{"formula": "Sc5Si6", "sg": "Cmmm", "xc": "r2SCAN+rVV10", "volume [Å³/atom]": 17.6}
{"formula": "luzonite-type InGa₃P₄", "xc": "r2SCAN+rVV10", "volume [Å³/atom]": 21.4}
{"formula": "Ho2Mn2O7", "sg": "Fd-3m", "xc": "r2SCAN+rVV10", "volume [Å³/atom]": 10.8}
{"formula": "Zn₂SnGeP₄", "sg": "I-4, No. 82", "xc": "r2SCAN+rVV10", "volume [Å³/atom]": 21.0}
{"formula": "Ag₂CdSiTe₄", "sg": "I-4, No. 82", "xc": "r2SCAN meta-GGA", "volume [Å³/atom]": 31.6}
{"formula": "thorium ruthenium boride (ThRu₃B₂)", "sg": "P6/mmm, No. 191", "xc": "r2SCAN meta-GGA", "volume [Å³/atom]": 13.5, "experiment": "volume 13.54 Å³/atom (diffraction)"}
{"formula": "ZnC₄N₂H₁₄Cl₄", "sg": "P2₁/c, No. 14", "xc": "r2SCAN+D4", "volume [Å³/atom]": 10.0}
{"formula": "Fe5Al8", "sg": "I-43m", "xc": "r2SCAN meta-GGA", "volume [Å³/atom]": 13.1}
{"formula": "TlY₄In₃(AsO₄)₈", "sg": "I-42m, No. 121", "xc": "B3LYP", "volume [Å³/atom]": 13.1}
{"formula": "HfVMo intermetallic", "sg": "Imma, No. 74", "xc": "r2SCAN meta-GGA", "volume [Å³/atom]": 17.0}
{"formula": "scandium zirconium nitride (ScZr₅N₆)", "sg": "C2/m, No. 12", "xc": "GGA-PBEsol", "volume [Å³/atom]": 11.7}
{"formula": "yttrium copper tungsten oxide (YCuW₂O₈)", "sg": "P2/c, No. 13", "xc": "HSE06 hybrid DFT", "volume [Å³/atom]": 12.4, "experiment": "volume 12.21 Å³/atom (diffraction)"}
{"formula": "thallium gold selenide (Tl₄Au₆Se₅)", "sg": "P-62c, No. 190", "xc": "r2SCAN meta-GGA", "volume [Å³/atom]": 28.0}
{"formula": "strontium iron oxide (Sr₃Fe₂O₅)", "sg": "Immm, No. 71", "xc": "HSE06 hybrid DFT", "volume [Å³/atom]": 14.5}
{"formula": "Mg16Sn16SbP31", "sg": "C2", "xc": "r2SCANh", "volume [Å³/atom]": 25.1}
{"formula": "C₆H₆ON₂S₂", "sg": "P2₁/c, No. 14", "xc": "r2SCAN+rVV10", "volume [Å³/atom]": 11.2}